DFT results

Task: estimate the HSE06, with the vacuum from r²SCAN+rVV10 result for the (0001) surface of CaSnO₃ (space group R3̄) (against: InP).
Answer: ionisation energy by HSE06 5.12 eV and electron affinity by HSE06 0.28 eV
Measurements on CaSnO3 (Pnma) find an ionisation energy of 8.207 eV (film, 17 nm, in situ UPS).

Task: estimate the HSE06, with the vacuum from r²SCAN+rVV10 result for the (110) surface of AlGe₁₄VO₃₂ (space group Cmmm).
Answer: ionisation energy by HSE06 9.28 eV and electron affinity by HSE06 6.80 eV

Task: estimate the HSE06, with the vacuum from r²SCAN result for the (10-11) surface of TlScO2 (space group R-3m).
Answer: ionisation energy by HSE06 5.00 eV and electron affinity by HSE06 3.54 eV

Q: What does HSE06, with the vacuum from r²SCAN+rVV10 give for the (0001) surface of CsAs₄O₆I (space group P6/mmm)?
A: The ionisation energy by HSE06 is 6.62 eV and the electron affinity by HSE06 is 3.09 eV.